Calculated properties

Compound  Space group  Case  Functional  Result  measured
UO$_{2}$Cl$_{2}$  Imma  -  r2SCAN+U  mean atomic volume 36 Å³ per atom  UO2Cl2 (Pnma): volume = 20.99 Å³/atom (diffraction)
CsAuCl$_{3}$  P-42$_{1}$c  -  r2SCAN with spin-orbit coupling  r2SCAN+SOC band gap 1.87 eV  -
ZrNbP  Pnma  -  PBE  mean atomic volume 17 Å³ per atom  volume = 17.08 Å³/atom (diffraction)
LaCrOSe  P4/nmm  -  r²SCAN  density 6.23 g/cm3; energy relative to competing phases 68 meV/atom; atomization energy per atom 5.45 eV atom⁻¹  -
YB$_{4}$  P4/mbm  compare: elements  LDA  LDA-calculated energy gap 0.00 eV  band gap = 0 eV (tetragonal, a metal, no gap)
AgNiO$_{2}$  C2/m  -  r²SCAN  mean atomic volume 11 Å³ per atom  AgNiO2 (R-3m): volume = 11.45 Å³/atom (diffraction)
BaLa$_{2}$CrTe$_{5}$  I4/mcm  -  PBE  density 6.08 g/cm3; energy relative to competing phases 109 meV/atom; atomization energy per atom 4.18 eV atom⁻¹; density of states at the Fermi energy 0.55 per eV per atom  -
Ti$_{2}$Ag  I4/mmm  -  r²SCAN  density 6.60 g/cm3; energy relative to competing phases -6 meV/atom; atomization energy per atom 4.12 eV atom⁻¹; density of states at the Fermi energy 0.54 per eV per atom  -
SmIrBi  P-62m  -  r²SCAN  formation energy from the elements -0.7 eV atom⁻¹  -
Ho$_{3}$Pd$_{4}$Si$_{4}$  Immm  -  PBE  mean atomic volume 18 Å³ per atom  -
MnCoP2  Pmn21  -  PBE  total magnetic moment per atom 0.0 Bohr magnetons per atom  -
Na2Ti3Br8  R3m  -  r2SCAN+rVV10  density 4.04 g/cm3; energy relative to competing phases 46 meV/atom; atomization energy per atom 3.67 eV atom⁻¹  -